Simulation summary

With PBEsol, we obtain for MnNi₃O₄ (space group P2/m, #10) ((001) in-plane biaxial strain of +1%) (remark: doubtful: differences from other cells or methods may come from unequal k-meshes, smearings or other settings) a maximum site-projected spin moment of 3.678 μB. With HSE06, we obtain for Cu2SnO4 (space group Fd-3m) a maximum site-projected spin moment of 0.699 μB. Calculations on Mn₃Rh₆Pt₃B₅ (space group P6̄2m, #189) with PBE yield a maximum site-projected spin moment of 3.760 μB. With r2SCAN, we obtain for an ultrathin sheet of CrSBr (uniaxially strained in-plane by -1.2%, normal to a shortest lattice vector) a maximum site-projected spin moment of 3.059 μB, an E_strained − E_unstrained of 1.529 meV per atom and an in-plane uniaxial stress (+ tensile, − compressive) of -1.437 N/m. Calculations on CaMnF₄ (space group I4/mcm, #140) with PBE yield a maximum site-projected spin moment of 4.151 μB. With HSE06, we obtain for VPt₂Se₆ (space group C2/m, #12) a maximum site-projected spin moment of 1.849 μB. Calculations on Hf3Ti2Ga3 (space group P63/mcm) (+1.6% biaxial strain in the (0001) plane, other dimensions held) with r2SCAN yield a maximum site-projected spin moment of 0.573 μB. Experimentally, AgCrS2 (R3m) has an ordered moment of 2.66 μB (for Cr, at 1.5 K, by neutron diffraction, on a powder). With PBEsol, we obtain for AgCrS₂ (space group R3m, #160) ((0001) in-plane biaxial strain of -2%) a maximum site-projected spin moment of 2.559 μB, an E_strained − E_unstrained of 5.488 meV per atom and an average in-plane stress (σ_xx + σ_yy)/2 (tensile > 0) of -2.571 GPa. With PBE, we obtain for MgNiO₂ (space group R3̄m, #166) a maximum site-projected spin moment of 1.548 μB. Calculations on In₂Fe₃AlO₉ (space group Cmcm, #63) with PBE+U yield a maximum site-projected spin moment of 4.250 μB. With r2SCAN, we obtain for Cr₃PO₇ (space group R3m, #160) a maximum site-projected spin moment of 2.940 μB. With PBE, we obtain for ScZr4Fe5In5 (space group R3m) a maximum site-projected spin moment of 1.560 μB. When unstrained Co3O4 (normal spinel, Fd-3m) is measured, the ordered moment is 3.02 μB (for Co). Calculations on spinel Co₃O₄ ((001) in-plane biaxial strain of -1.5%) with PBE yield a maximum site-projected spin moment of 2.272 μB, an E_strained − E_unstrained of 4.122 meV per atom and an average in-plane stress (σ_xx + σ_yy)/2 (tensile > 0) of -4.488 GPa. With PBEsol, we obtain for ordered MnS₀.₈Se₀.₂ (space group Cm, #8) (in the unit cell of Cd₅S₄Se) a maximum site-projected spin moment of 4.420 μB. Calculations on Na3YV2O8 (space group P-3m1) with r2SCAN yield a maximum site-projected spin moment of 0.000 μB. Calculations on Eu3MoC7 (space group Cmcm) with PBE+U yield a maximum site-projected spin moment of 6.720 μB. With r2SCAN, we obtain for Ca₄Cr₆CoO₁₆ (space group I4̄m2, #119) a maximum site-projected spin moment of 3.380 μB. With PBEsol, we obtain for an ultrathin sheet of CrI₃ (biaxial in-plane strain ε = +0.75%) a maximum site-projected spin moment of 2.929 μB, an E_strained − E_unstrained of 0.512 meV per atom and an average in-plane stress (tensile positive) of 0.252 N/m. Calculations on hexagonal Gd2O3 (space group P-3m1) with B3LYP yield a maximum site-projected spin moment of 6.840 μB. Calculations on CsRb2CoF5 (space group P4/mbm) with PBE+U yield a maximum site-projected spin moment of 2.730 μB. Calculations on BaMn2Sb2O8 (space group R-3) with r2SCAN yield a maximum site-projected spin moment of 4.490 μB. Calculations on NiTiCl6 (space group R3) (-3% biaxial strain in the (0001) plane) with rev-vdW-DF2 yield a maximum site-projected spin moment of 1.374 μB, an E_strained − E_unstrained of 10.31 meV per atom and an average in-plane stress (σ_xx + σ_yy)/2 (tensile > 0) of -2.289 GPa. Calculations on Sr₈RuMn₃O₁₆ (space group I4/mmm, #139) with PBE+U yield a maximum site-projected spin moment of 3.560 μB. Calculations on an ultrathin sheet of CrOCl with PBE yield a maximum site-projected spin moment of 2.835 μB. Calculations on AgMnTiO₄ (space group Pnma, #62) with PBE+U yield a maximum site-projected spin moment of 3.930 μB. Calculations on HgFeAl4Se8 (space group F-43m) with PBE yield a maximum site-projected spin moment of 3.189 μB. Calculations on K₂Bi₂Fe₂O₇ (space group P3̄m1, #164) with r2SCAN yield a maximum site-projected spin moment of 3.950 μB. Calculations on Ag₂MnTlF₇ (space group Imma, #74) with r2SCAN yield a maximum site-projected spin moment of 4.480 μB. As measured, unstrained NiPS3 (monoclinic layered honeycomb, C2/m) has an ordered moment of 1.05 μB (for Ni, quoted from earlier experiment). With optB88-vdW, we obtain for NiPS₃ (space group C2/m, #12) ([010], [001] shear strain component = +3.6%) a maximum site-projected spin moment of 1.055 μB. Calculations on NaFeSnO4 (space group Pmc21) with r2SCAN yield a maximum site-projected spin moment of 4.150 μB. Calculations on GdAgGe₂O₆ (space group C2/c, #15) with PBE+U yield a maximum site-projected spin moment of 6.840 μB. With HSE06, we obtain for MgNiTi₂O₆ (space group R3, #146) (external pressure of 7.5 GPa) a maximum site-projected spin moment of 1.687 μB.